- body-centered cubic sulfur hexafluoride, at 2 GPa: DFT-LDA (remark: doubtful: the pseudopotential, basis or grid may have caused an error) volume per atom 11.5 Å3/atom; vs measured: SF6 (C2/m) at ambient pressure: volume = 12.64 Å³/atom (diffraction)
- Fe5Ni3 [Cmmm, No. 65]: r2SCAN meta-GGA E_form -0.04 eV/atom